Calculated properties

r2SCAN+rVV10 gives CsSrI3 (#62) a cell volume per atom of 45.9 Å³/atom. r2SCAN+rVV10 predicts that CsTaS3 (#36) has a cell volume per atom of 27.6 Å³/atom. r2SCAN gives CsAu2As (#227) a cell volume per atom of 42.4 Å³/atom. r2SCAN+rVV10 gives CsPbO(CO3) (#1) a cell volume per atom of 17.0 Å³/atom. r2SCAN predicts that KHgSb (#194) has a cell volume per atom of 34.6 Å³/atom. r2SCAN predicts that HfZr2O2 (#38) has a cell volume per atom of 15.0 Å³/atom. r2SCAN+U predicts that Ni8O9 (#12) has a cell volume per atom of 9.5 Å³/atom. r2SCAN gives LiFeCrOsO6 (#146) a cell volume per atom of 10.1 Å³/atom. r2SCAN predicts that NiAs-type RhBi (#194) has a cell volume per atom of 21.0 Å³/atom. In experiments on it, the volume is 20.55 Å³/atom (diffraction). r2SCAN gives Hg3O(SO4) (#160) (non-spin-polarized) a cell volume per atom of 16.1 Å³/atom. PBE predicts that SnP2O6 (#5) has a cell volume per atom of 27.3 Å³/atom. r2SCAN+rVV10 predicts that RbEuBr3 (#62) has a cell volume per atom of 36.8 Å³/atom.